Simulation summary

Compound & Symmetry & System & Theory & Remark & Net moment [μB per atom] & measured \\
\hline
Mn2CoSn & F-43m & +2% biaxial strain in the (111) plane & PBEsol & doubtful: a reported test of magnetic order or of stability may not show what is said of it & 0.75 & unstrained Mn2CoSn (F-43m): saturation moment per atom 0.745 μB (polycrystal, 5 K, SQUID) \\
PdCo$_8$ & I4/mmm & - & OFR2 & - & 1.58 & - \\
CoRh$_2$Ni & I$\bar{4}$m2 & - & AM05 & - & 0.65 & - \\
MoFeCoSi & F-43m & - & PBEsol+SOC & - & 0.66 & - \\
FeCu$_2$Pt & P4/mmm & - & PBEsol & - & 0.87 & - \\
Mn3Pt & Pm-3m & +3% biaxial strain in the (110) plane, other dimensions held & WC & - & 0.54 & - \\
HfMoSe4 & C2/m & - & r2SCAN+rVV10 & - & 0.34 & - \\
Fe$_3$Cu & P6$_3$/mmc & - & PBEsol+SOC & - & 1.89 & - \\
Fe$_2$CoMn$_2$Ni & P4mm & using the Fe$_2$CoPt$_2$Ni cell parameters & PBEsol & doubtful & 1.37 & - \\
Ir2MnGa & P4/mmm & - & PBEsol & - & 1.03 & - \\
FeVO4 & F222 & on the lattice of FeNbO4 & r²SCAN & - & 0.00 & - \\
CoPd$_5$ & P$\bar{6}$2m & +2.25% isotropic strain within the (10$\bar{1}$0) plane & LDA (VWN) & - & 0.64 & - \\
Fe$_3$N$_2$ & I4/mmm & uniaxially strained by +0.75% along [100] & PBEsol & not the ground state & 0.00 & - \\
MnZn$_2$CoSe$_4$ & P$\bar{4}$2m & uniaxially strained by +1.5% along [001] & HSE06 & - & 1.00 & - \\
Cd2CuZnO4 & P-42m & - & PBEsol+SOC & - & 0.12 & - \\
CuNiO$_2$ & C2/m & - & r²SCAN & - & 0.25 & - \\